compound & space group & case & measured & functional & result \\
\hline
CuNiVO4 & Cmcm & - & - & r2SCAN+U & elastic shear modulus 54 GPa; modulus of elasticity in tension 145 GPa \\
Cu$_{2}$Cd$_{5}$InS$_{8}$ & P2 & - & - & DFT-r2SCAN & formation enthalpy -0.7 eV atom⁻¹ \\
Ba$_{8}$Bi$_{3}$AsSe$_{2}$ & P1 & - & - & DFT-r2SCAN & bulk modulus 27 GPa \\
Ni$_{5}$Ge$_{3}$ & C2/c & (21$\bar{1}$) surface, ISPIN = 1 & - & DFT-r2SCAN & surface formation energy 1.6 J m⁻² \\
rock-salt MgS & Fm-3m & - & formation enthalpy -1.8 eV/atom (298 K) & DFT-r2SCAN & formation enthalpy -1.7 eV atom⁻¹ \\
Ni$_{21}$Cd$_{2}$In$_{4}$SbN$_{7}$ & P4/mmm & (001) surface, slab: large & - & RPBE & hydrogen adsorption energy calculated with the RPBE functional -0.16 eV; chlorine adsorption energy calculated with the RPBE functional -0.80 eV; DFT-RPBE ΔΔE_ads(H − Cl) 0.64 eV \\
Al$_{2}$SbTe & P$\bar{3}$m1 & - & - & r2SCAN+rVV10 & elastic shear modulus 19 GPa; modulus of elasticity in tension 48 GPa \\
BeAl$_{2}$C$_{2}$ & R3m & - & - & DFT-r2SCAN & net spin moment 0.0 μB per atom \\
Ba$_{19}$Se$_{21}$ & P$\bar{1}$ & - & - & r2SCAN+rVV10 & formation enthalpy -2.2 eV atom⁻¹ \\
La$_{4}$O$_{5}$Te & P$\bar{3}$m1 & - & - & DFT-r2SCAN & D$_{calc}$ 6.56 g/cm³; energy above the convex hull of competing phases 72 meV/atom; atomization energy per atom 6.64 eV atom⁻¹ \\
MgWOsZn & F$\bar{4}$3m & - & - & DFT-r2SCAN & elastic shear modulus 73 GPa; modulus of elasticity in tension 197 GPa \\
TaRe$_{24}$Ga$_{4}$ & I$\bar{4}$3m & - & - & DFT-r2SCAN & formation enthalpy 0.0 eV atom⁻¹ \\
Ca$_{23}$ThHfW$_{7}$O$_{48}$ & P$\bar{1}$ & - & - & r2SCANh & net spin moment 0.0 μB per atom \\
Hf2Sn & C2/m & - & - & DFT-r2SCAN & bulk modulus 116 GPa \\
Ni$_{8}$Ir$_{18}$Au & Immm & - & - & DFT-r2SCAN & formation enthalpy 0.1 eV atom⁻¹ \\
PdO$_{2}$ & Pnnm & - & - & DFT-r2SCAN & bulk modulus 208 GPa \\
Y$_{10}$Ga$_{2}$TeS$_{7}$ & Pm & (301) surface & - & DFT-r2SCAN & adsorption energy of intact NH$_{3}$ (r²SCAN) -1.01 eV \\
scheelite-type BaMoO$_{4}$ & I4$_{1}$/a & - & density 4.975 g/cm³ (298 K) & DFT-r2SCAN & D$_{calc}$ 4.90 g/cm³; energy above the convex hull of competing phases -114 meV/atom; atomization energy per atom 5.91 eV atom⁻¹ \\
K$_{8}$Gd$_{8}$O$_{13}$N$_{3}$H$_{3}$ & R$\bar{3}$m & - & - & DFT-HSE06 & theoretical E$_{g}$ 3.9 eV \\
GeAs$_{2}$ & Pbam & - & band gap 1.06 eV (orthorhombic GeAs2 type) & DFT-HSE06 & theoretical E$_{g}$ 1.5 eV \\
K$_{28}$H$_{26}$O & R3m & - & - & r2SCAN+rVV10 & D$_{calc}$ 1.53 g/cm³; energy above the convex hull of competing phases 26 meV/atom; atomization energy per atom 1.96 eV atom⁻¹ \\
NaNi$_{5}$Ge$_{3}$ & P4/mmm & - & - & DFT-r2SCAN & atomic volume 14 Å^3/atom \\
Ta$_{3}$NbHg & P4/nmm & ISPIN = 1 & - & DFT-r2SCAN & atomic volume 19 Å^3/atom \\
Co3SiN4 & Pmn21 & - & - & DFT-r2SCAN & highest magnetic moment on any atom 2.15 μ_B; spontaneous magnetization 0.00 T; Fermi-level spin polarization magnitude 0.00 % \\
Mg$_{4}$CdTe$_{5}$ & I$\bar{4}$ & - & - & HSE06+D3 & theoretical E$_{g}$ 3.1 eV \\
LaAgOTe & P4/nmm & - & - & r2SCAN+rVV10 & bulk modulus 71 GPa \\
WMoO$_{6}$ & Pmn2$_{1}$ & (010) surface & - & r2SCAN+rVV10 & semilocal ionization energy 8.52 eV; semi-local DFT electron affinity (EA) 6.84 eV \\
ZnGa2GeN4 & I-42m & - & ZnGa2GeN4 (alloy, P63mc): band gap 3.02 eV & DFT-r2SCAN & theoretical minimum direct energy gap 2.09 eV \\
Tl$_{2}$Ca$_{2}$Te$_{3}$ & R$\bar{3}$m & - & - & r2SCAN+rVV10 & elastic shear modulus 18 GPa; modulus of elasticity in tension 46 GPa \\
KAgY2F8 & P21/m & (110) surface & - & DFT-r2SCAN & surface formation energy 0.6 J m⁻² \\
MgCdO$_{2}$ & I$\bar{4}$2d & - & - & DFT-HSE06 & theoretical E$_{g}$ 2.6 eV \\
W$_{35}$C$_{37}$ & Amm2 & (011) surface & - & DFT-r2SCAN & surface formation energy 3.5 J m⁻² \\